First-principles data

Formula & Symmetry & experimental value & Method & Compression modulus [GPa] \\
\hline
Mg2Rh5B4 & Fmmm & - & PET-OMAD-S (machine-learned potential) & 164 \\
AlMoNb2 & Ama2 & - & PET-OMAD-S (machine-learned potential) & 165 \\
Ni6Co6RuFe & Amm2 & - & SevenNet-0 (machine-learned potential) & 205 \\
AgRuTi4 & P4/mmm & - & PET-OMAD-S (machine-learned potential) & 131 \\
AlB2-type tantalum diboride & - & bulk modulus = 336.3 GPa (AlB2-type hexagonal, powder, equation of state from high-pressure X-ray diffraction) & r²SCAN & 316 \\
ScRbF2Cl2 & P4/mmm & - & r²SCAN & 46 \\
Al2AgLiSe4 & I-4 & - & r²SCAN & 49 \\
CsRu2As2 & I4/mmm & - & HSE & 41 \\